When tetragonal Y5Sc3In4N12 (No. 119) is calculated with r²SCAN, the electron effective mass m* is 0.30 mₑ.
When an Ag dopant on a Si site (site 1 of 2) in orthorhombic GeSi3O8 (No. 71) (1/9 substitution) is calculated with GGA-PBEsol, the theoretical max. energy gap near E_F is 2.123 eV and the theoretical HOMO-LUMO gap is 0.000 eV.
When the γ-TiAl (110) surface (12.0 Å thick film) is calculated with DFT-LDA, the work function is 4.20 eV.
We ran GGA-PBEsol on a neutral vacancy on the Ge sublattice in quartz-type GeO2 (27-atom supercell) (remark: doubtful) and found that its largest on-site spin moment is 0.833 μB.
When a neutral vacancy on the Ti sublattice (site 2 of 5) in monoclinic Ti4Si3Ge (No. 10) (32-atom supercell) is calculated with SCAN, the average DOS within approximately ±0.4 eV of the Fermi level is 0.583 states/eV per atom.
We ran DFT-LDA on the (110) surface of zinc-blende AlP (F-43m) (3.8 Å film) and found that its electron affinity is 4.01 eV.
We ran PBE+D4 on a sheet of As2Se3 (C2/m) (4 layers) and found that its theoretical E_g^dir is 0.696 eV. In experiments on bulk As2Se3 (phase not stated), the smallest direct gap is 2.2 eV (single crystal, optical absorption and photoconduction).
We ran GGA-PBE on Ti4CdAlC2 (P-6m2) and found that its a-axis length is 3.083 Å and its unit-cell parameter c is 14.16 Å.
We ran DFT-LDA on monoclinic AlAgCu2 (No. 10) and found that its average DOS within approximately ±0.4 eV of the Fermi level is 0.297 states/eV per atom.
We ran PBE+D3(BJ) on a 2D sheet of beta-InSe (No. 194) (2-layer) and found that its theoretical E_g^dir is 1.128 eV. In experiments on bulk InSe (P63/mmc), the band gap is 1.34 eV (12 K, photoluminescence).
When a neutral C vacancy in 2H-SiC (P63mc) (36-atom cell) is calculated with PBE+D3(BJ) (remark: doubtful), the M_tot per cell is 2 μB.
We ran HSE06@PBE on a sheet of tetragonal BiOI (P4/nmm) (3 layers) and found that its electron affinity is 4.53 eV.
When the rhombohedral CdSnPSb (11-20) surface (No. 160) (8.7 Å thick film) is calculated with PBE+D3, the ionization energy is 4.96 eV.
When monoclinic Al3In3S7 (No. 6) is calculated with GGA-PBEsol, the theoretical E_g is 0.00 eV.
We ran r2SCAN+rVV10 on the C49 TiSi2 (001) surface (No. 63) (5.3 Å thick film) (remark: doubtful: it includes the strain energy of another functional's geometry) and found that its surface formation energy is 2.02 J m-2.
When wurtzite HgS is calculated with DFT-LDA, the theoretical max. energy gap near E_F is 0.210 eV and the theoretical HOMO-LUMO gap is 0.000 eV. When HgS (cinnabar (alpha), P3121) is measured, the band gap is 2.1 eV (direct).
We ran MACE-MPA-0 (machine-learned potential) on a neutral vacancy on the Si sublattice in fluorite-type CoSi2 (No. 225) (cobalt-rich, 24 atoms/cell) and found that its formation energy is 1.50 eV.
When a neutral vacancy on the Si sublattice (site 2 of 2) in orthorhombic IrNiSi2 (No. 31) (32-atom supercell) is calculated with GGA-PBE, the average DOS within approximately ±0.4 eV of the Fermi level is 0.322 states/eV per atom.
We ran revTPSS on triclinic Hf3WO8 (No. 1) (remark: doubtful: it includes the strain energy of another functional's geometry) and found that its heat of formation is -2.98 eV atom⁻¹.
When orthorhombic TiNb2MnP2 (No. 31) is calculated with GGA-PBEsol, the volumetric mass density is 7.045 g/cc, the mean nearest-neighbor separation is 2.427 Å, the a-axis length is 3.431 Å, the b-axis length is 6.358 Å, the unit-cell parameter c is 7.577 Å and the average distance between Ti and its 6 nearest neighbours is 2.478 Å.
When InSbSeTe2 (R3m) is calculated with PBE+D3(BJ), the heat of formation is -0.25 eV atom⁻¹.
When a Lu dopant on a Hf site in 1T-HfS2 (No. 164) (+3% biaxial strain in the (0001) plane, 1/9 doping) is calculated with r2SCAN+rVV10 (remark: doubtful), the M_tot per cell is 0.006 μB and the largest on-site spin moment is 0.000 μB.
We ran GGA-PBEsol on CsCl-type MnRh and found that its average DOS within approximately ±0.4 eV of the Fermi level is 0.778 states/eV per atom, its spin polarization around the Fermi energy is 68.32 %, its largest on-site spin moment is 3.384 μB, its direction-averaged ω_p is 6.023 eV and its ρ_0λ averaged over transport directions is 7.438 10⁻¹⁶ Ω m². In experiments on MnRh (tetragonal CuAu (L1_0) type, P4/mmm), the ordered moment is 2.3 μB (for Mn, 77 K, neutron diffraction).
We ran GGA-PBEsol on the tetragonal Mg2Ag (001) surface (No. 139) (10.1 Å thick film) and found that its surface formation energy is 0.79 J m-2.